First-principles data

According to r2SCANh, FrInTe2 (P63/mmc) has a calculated minimum vertical band gap of 1.373 eV.
At the HISS+SOC level, orthorhombic ZrSiO4 (Pnc2, no. 30) (at the lattice parameters of TiSiO4) shows a calculated minimum vertical band gap of 7.131 eV.
According to GW (G₀W₀@HSE06), zinc-blende CdS (F-43m, no. 216) (-1.5% uniaxial deformation along [111]) has a calculated minimum vertical band gap of 2.458 eV. In experiments on unstrained CdS (sphalerite, F-43m), the band gap is 2.4 eV.
At the DD-RSH-CAM level, post-perovskite CaSnO3 shows a calculated minimum vertical band gap of 5.532 eV.
According to DSH, zincblende MgTe (uniaxial [110] strain of +2%, laterally clamped) has a calculated minimum vertical band gap of 3.564 eV. When unstrained MgTe (F-43m) is measured, the band gap is 3.67 eV (2 K).
At the DD-r2SCANH level, orthorhombic Cs3RbCl4 (Cmmm, no. 65) shows a calculated minimum vertical band gap of 8.404 eV.
According to HSE12s, cubic SiN2 (Pa-3, no. 205) has a calculated minimum vertical band gap of 7.597 eV.
At the DFT-HSE06 level, Na2Ca2PAs (P4mm) shows a calculated minimum vertical band gap of 1.958 eV.
At the DFT-HSE06 level, monoclinic Ba2SrPbTe4 (P2/m, no. 10) shows a calculated minimum vertical band gap of 2.642 eV.
According to B1WC, rhombohedral PbSc2SnO6 (R3, no. 146) has a calculated minimum vertical band gap of 3.567 eV.
According to DD-r2SCANH, KLuS2 (R-3m) has a calculated minimum vertical band gap of 4.904 eV.
At the DFT-HSE06 level, orthorhombic Ba2PdO4 (Cmmm, no. 65) shows a calculated minimum vertical band gap of 1.869 eV.